{"formula": "BaPbTi2O6", "sg": "Fm-3m", "xc": "PET-OMat-S+D3(BJ) (machine-learned potential)", "atomic volume [Å^3/atom]": 12.6}
{"formula": "cubic intermetallic LiPtGa2", "sg": "No. 225", "xc": "DFT (PBEsol)", "atomic volume [Å^3/atom]": 14.1, "measured": "volume 13.87 Å³/atom (diffraction)"}
{"formula": "trigonal ScNbTe2 (scandium niobium telluride)", "sg": "No. 164", "xc": "PET-OMAD-S (machine-learned potential)", "atomic volume [Å^3/atom]": 22.3}
{"formula": "monoclinic ordered Mg0.375Zn0.25Cd0.375S", "sg": "No. 6", "xc": "PET-OMat-S (machine-learned potential)", "atomic volume [Å^3/atom]": 23.4}
{"formula": "hexagonal molybdenum monophosphide (MoP)", "sg": "No. 194", "xc": "PET-OMat-S (machine-learned potential)", "atomic volume [Å^3/atom]": 14.5, "measured": "MoP (P-6m2): volume 14.35 Å³/atom (diffraction)"}
{"formula": "tetragonal ordered Hf0.25Zr0.5Ti0.25O2", "sg": "No. 82", "xc": "MACE-MPA-0 (machine-learned potential)", "atomic volume [Å^3/atom]": 11.4}
{"formula": "trigonal LiRbSO", "sg": "No. 156", "xc": "PBE+D3", "atomic volume [Å^3/atom]": 23.2}
{"formula": "tetragonal Ba2TaIrO6 (barium tantalum iridium oxide)", "sg": "No. 123", "case": "(001) biaxial strain, ε = +4.5%", "xc": "CHGNet 0.3.0 (machine-learned potential)", "atomic volume [Å^3/atom]": 14.9}
{"formula": "monoclinic ordered Mg0.5Hg0.5Te5", "sg": "No. 12", "xc": "DFT (PBEsol)", "atomic volume [Å^3/atom]": 31.7}
{"formula": "monoclinic RuPdNi2Si4 (ruthenium palladium nickel silicide)", "sg": "No. 6", "case": "uniaxial strain ∥ [010]: +2.25%", "xc": "PET-OMAD-S (machine-learned potential)", "atomic volume [Å^3/atom]": 13.0}
{"formula": "cubic perovskite barium zirconium oxide", "case": "under 4 GPa", "xc": "DFT (PBE)", "atomic volume [Å^3/atom]": 15.0, "measured": "BaZrO3 (Pm-3m) at ambient pressure: volume 14.73 Å³/atom (diffraction)"}
{"formula": "cubic ordered Ba0.75Sr0.25Te", "sg": "No. 221", "case": "uniaxial strain ∥ [110]: +2%", "xc": "DFT (PBEsol)", "atomic volume [Å^3/atom]": 40.8}